Simulation summary

Zn₂GeSe₄ (#121) by r2SCAN meta-GGA -> density-of-states mass of conduction electrons 0.32 m₀, effective density of states at the conduction band edge at 300 K 4.5e+18 per cm³, energy distance from the lowest conduction band to the next 0.98 eV, mh 0.90 m₀, hole density-of-states effective mass 2.4 m₀, NV (300 K) 9.1e+19 per cm³
BaPd₂Si₂ (#63) by r2SCAN meta-GGA -> magnitude of the Pd quadrupole coupling constant 139 MHz, max. NQR freq. (Pd) 39.6 MHz, zz component of the Si electric-field-gradient tensor in its principal axis system 2.85 ×10²¹ V/m², asymmetry parameter of the electric field gradient at Si 0.37
Ag3Rh2NpS6 (C2/m) by r2SCAN meta-GGA -> density-of-states mass of conduction electrons 1.1 m₀, effective density of states at the conduction band edge at 300 K 2.9e+19 per cm³, ΔE to next CB (same spin) 0.08 eV, mh 1.2 m₀, hole density-of-states effective mass 1.1 m₀, NV (300 K) 3e+19 per cm³
Na₂Mo₂O₅(SeO₃)₂ (#15) by HSE06 hybrid DFT -> computed lowest direct bandgap 3.94 eV, bandgap calculated with spin–orbit coupling (SOC) 3.91 eV
CoTi4Se8 (C2/m) by r2SCAN meta-GGA -> ρλ product along the least favorable axis 99.2 ×10⁻¹⁶ Ω m², degree of transport spin polarisation -31 %
Ta2V4C3As3 (C2/c) by r2SCAN meta-GGA -> 5d orbital population per Ta atom (occupied states) 3.9, 3d orbital population per V atom (occupied states) 3.9, V 3d-band center vs. EF (occupied states) -2.79 eV, 2p orbital population per C atom (occupied states) 3.3, C 2p-band center vs. EF (occupied states) -4.72 eV, 4s orbital population per As atom (occupied states) 1.6
CoZr6Br15 (Im-3m) by r2SCAN+rVV10 -> energy offset between the first and second valence bands 0.00 eV
Sr₃US₆ (#167) by r2SCAN+rVV10 shifted to the HSE06 gap -> computed onset energy in excess of the band gap Eg 0.44 eV, threshold energy for direct absorption of 10 per micrometer 2.77 eV, absorption coefficient at 589 nm from direct transitions 0.00 per μm, ideal PCE at 0.5 μm absorber thickness (direct transitions only) 12.1 %
BaGa₃Cr₉O₁₉ (#186) by r2SCAN+U shifted to the HSE06 gap -> refractive index at 589 nm (E ⊥ c) 2.17, refractive index along the c axis at 589 nm 2.13
C₁₀H₈CoN₈O₂ (#2) by r2SCAN+rVV10 -> average volume per atom 10.0 Å3/atom
ZrIn3 (I4/mmm) by r2SCAN meta-GGA -> absorption cross section per unit volume of a small sphere in water from 400 to 700 nm 7.8 μm²/μm³, absorption cross section per unit volume of a small sphere in water from 700 to 1350 nm 3.7 μm²/μm³
Ti₂VAu (#40) by r2SCAN meta-GGA -> ρλ product along the least favorable axis 41.8 ×10⁻¹⁶ Ω m²
ZrRhPdGa (#119) by r2SCAN meta-GGA -> interband contribution to ε2 at 0.5 eV 60, interband contribution to ε2 at 0.75 eV 32, interband contribution to ε2 at 1 eV 24, interband contribution to ε2 at 1.25 eV 25, interband contribution to ε2 at 1.5 eV 25, interband contribution to ε2 at 2 eV 24
Zr₃Rh₂Sn₃ (#189) by r2SCAN meta-GGA -> zirconium 4d density of states at the Fermi energy per eV per zirconium atom 0.81, rhodium 4d density of states at the Fermi energy per eV per rhodium atom 0.50, tin 5s density of states at the Fermi energy per eV per tin atom 0.043, tin 5p density of states at the Fermi energy per eV per tin atom 0.25
Cu₅Zn₃ (#123) by r2SCAN meta-GGA -> absorption cross section per unit volume of a small sphere in water from 400 to 700 nm 35 μm²/μm³, absorption cross section per unit volume of a small sphere in water from 700 to 1350 nm 0.44 μm²/μm³
Li₃V(HPO₄)(PO₄)(OH) (#12) by r2SCAN+U -> NV (300 K) 1.2e+21 per cm³, energy separation to the next valence band of the same spin 0.00 eV, ΔE to VB top of opposite spin 1.62 eV
KAgPuBr₆ (#163) by r2SCAN+U -> saturation magnetisation μ_0M_s 0.14 T
La₄AgIn₁₂ (#229) by r2SCAN meta-GGA -> interband contribution to ε2 at 0.5 eV 83, interband contribution to ε2 at 0.75 eV 73, interband contribution to ε2 at 1 eV 59, interband contribution to ε2 at 1.25 eV 48, interband contribution to ε2 at 1.5 eV 38, interband contribution to ε2 at 2 eV 20
Ag3Sn (Imm2) by r2SCAN meta-GGA -> shear modulus μ 23.0 GPa, E 63.4 GPa, Poisson's ratio (μ) 0.38, crystallographic density Dx 9.66 g cm⁻³, bulk modulus B 84.9 GPa, elastic anisotropy index Aᵁ 0.36 [measured: Ag3Sn (Cu3Ti type (oP8), Pmmn): density 9.93 g/cm³; Ag3Sn (Pmmn): Young's modulus 75 GPa (nanoindentation)]
Ag₂NpO₄ (#12) by r2SCAN shifted to the HSE06 gap -> long-wavelength index of refraction 2.41, optical dielectric constant 5.81, refractive index n (λ = 589 nm) 2.63, long-wavelength birefringence 0.229, Δn(589 nm) 0.337, threshold energy for direct absorption of 1 per micrometer 2.59 eV
Sc₆Ga₂CO (#225) by r2SCAN meta-GGA -> scandium 3d density of states at the Fermi energy per eV per scandium atom 0.70, gallium 4s density of states at the Fermi energy per eV per gallium atom 0.001, gallium 4p density of states at the Fermi energy per eV per gallium atom 0.008, carbon 2p density of states at the Fermi energy per eV per carbon atom 0.026, oxygen 2p density of states at the Fermi energy per eV per oxygen atom 0.021
C₁₂H₁₄Cl₂N₂OSZn (#2) by r2SCAN+rVV10 -> energy above the hull (EAH) 222 meV per atom, cohesive energy per atom 4.63 eV/atom, crystallographic density Dx 1.75 g cm⁻³
LaYRu (P-62m) by r2SCAN meta-GGA -> average Bader volume of La 24.8 Å^3, average Bader volume of Y 17.9 Å^3, average Bader volume of Ru 33.9 Å^3
wolframite-type scandium tantalate (#13) by r2SCAN meta-GGA -> elastic stiffness constant C46 -19.1 GPa
Y5Co4 (C2/m) by r2SCAN meta-GGA -> highest spin moment in any atom-centred sphere 1.45 Bohr magnetons
CsC6HO4Cl2·2H2O (P21/c) by r2SCAN+rVV10 -> K0 20 GPa
Ti2Co3Ga2 (R-3m) by r2SCAN meta-GGA -> mean net atomic charge of Ti from Bader analysis 1.35 e, mean net atomic charge of Co from Bader analysis -0.91 e, mean net atomic charge of Ga from Bader analysis 0.01 e
Ca2GaGe3 (Cm) by r2SCAN meta-GGA -> CIE 1976 lightness 78, a* 2, CIELAB b* -2, C* (CIELAB color) 2
Gd₂Pt (#62) by r2SCAN meta-GGA -> m(Pt) -0.05 Bohr magnetons
ZrRh₄Zn₃ (#166) by r2SCAN meta-GGA -> average Bader volume of Zr 11.7 Å^3, average Bader volume of Rh 17.3 Å^3, average Bader volume of Zn 11.2 Å^3
Ni₅PdB₂ (#71) by r2SCAN meta-GGA -> computed energy band gap 0.00 eV
Hf₂TaNi₉ (#123) by r2SCAN meta-GGA -> bandgap calculated with spin–orbit coupling (SOC) 0.00 eV